Computed values

With r2SCAN0, we obtain for zircon-type ScPO4 (I41/amd) a lattice constant a of 6.554 Å and a lattice constant c of 5.768 Å. Experiment gives it a = 6.574, c = 5.791 Å (zircon).
Calculations on chiolite Na5Al3F14 with r2SCAN0 yield an energy of formation of -3.62 eV per atom. Experimentally, Na5Al3F14 (P4/mnc) has a formation enthalpy of -7580 kJ/mol (298 K, thermochemical tables).
Calculations on inverse spinel CoGa2O4 (Imma, No. 74) with PBEsol+U (remark: of the electrons alone, at long wavelengths, on the crystal relaxed again in that, with a U of 3.32 eV on Co) yield a refractive index of 2.17 and a birefringence of 0.0322. When CoGa2O4 (spinel, Fd-3m) is measured, the refractive index is 2.212 (single crystal, at 300 nm, ellipsometry).
Calculations on MAX-phase Ti2GaN with HSEsol yield an energy of formation of -1.39 eV per atom.
Calculations on Ba3Sr2Ti5O15 (C2/m, No. 12) with r2SCAN0 yield an energy of formation of -3.47 eV per atom.
Calculations on AuI (P4_2/ncm, No. 138) with MS2 yield a lattice constant a of 4.216 Å and a lattice constant c of 14.776 Å. When it is measured, a = 4.355, c = 13.709 Å (295 K, synchrotron powder XRD).
Calculations on B2 CsI with r2SCANh yield an electronic permittivity of 3.04. Measurements on it find an electronic permittivity of 3.03 (CsCl type).
With B3LYP, we obtain for P-phase NaNbO3 (Pbcm) (on the r2SCAN structure) a calculated least direct gap of 4.23 eV. Experiment gives NaNbO3 (Pbcm) a smallest direct gap of 4.45 eV (295 K, spectroscopic ellipsometry).
Calculations on Ni3(BO3)2 (Pnnm, No. 58) with r2SCAN yield a cohesive energy of 5.76 eV per atom.
With HSE06, we obtain for KCu4AsS4 (P2_1, No. 4) a volume of 20.0 Å³ per atom. In the lab, it shows a volume of 19.65 Å³/atom (293 K, diffraction).
With PBEsol, we obtain for B2 ScRh (Pm-3m) a lattice constant a of 3.185 Å. As measured, ScRh (Pm-3m) has a = 3.206 Å (experimental lattice constant quoted from earlier work).
With B3LYP, we obtain for SrZrO3 (Pnma, No. 62) a calculated band gap of 5.61 eV.
Calculations on FeI2 (P-3m1, No. 164) with r2SCAN+D3 (remark: D3 may have made this false) yield a calculated band gap of 0.86 eV.
With BEEF-vdW, we obtain for CsSnI3 (Pnma, No. 62) (remark: it relaxed far from the starting structure) an energy of formation of -1.00 eV per atom.
With r2SCAN, we obtain for Rh a bulk modulus of 284 GPa. When it is measured, the bulk modulus is 270.5 GPa (fcc).
Calculations on orthorhombic PbBr2 with r2SCAN yield a lattice constant a of 8.151 Å, a lattice constant b of 4.738 Å and a lattice constant c of 9.808 Å. Experimentally, it has a = 8.059, b = 4.732, c = 9.54 Å (diffraction, on the paper's own axes).
With r2SCAN, Reuss's bound, as under hydrostatic pressure, we obtain for paraguanajuatite (Bi2Se3) a bulk modulus of 18 GPa. When Bi2Se3 (R-3m) is measured, the bulk modulus is 32.9 GPa (powder, equation-of-state fit).
With HSE06, we obtain for orthorhombic SrHfO3 (Pnma, No. 62) an energy of formation of -3.47 eV per atom. Experiment gives it a formation enthalpy of -1784 kJ/mol (298 K, Kubaschewski's thermochemical tables).
With rev-vdW-DF2, we obtain for Li3NiCoMnO6 (C2) a net moment of 0.08 μB per atom.
Calculations on RbCu2VS4 (Ama2) with PBE yield an energy of formation of -0.85 eV per atom.
Calculations on BaSn5 (P6/mmm, No. 191) with rVV10 yield a volume of 31.4 Å³ per atom.
With r2SCAN+D4, we obtain for fluorite CeO2 (remark: without LO-TO splitting) a top optical phonon of 439 cm⁻¹. As measured, it has a highest zone-centre phonon of 465 cm⁻¹ (fluorite).
Calculations on Hg2SO4 (P2/c) with BLYP yield an energy of formation of -0.80 eV per atom. Experimentally, it has a formation enthalpy of -743.1 kJ/mol (monoclinic, 298 K).
With PBEsol, we obtain for LiFePO4 (Pnma, No. 62) a spin moment of Fe of 3.25 μB. Experiment gives it an ordered moment of 4.09 μB (olivine, orthorhombic, for Fe, quoted from earlier work).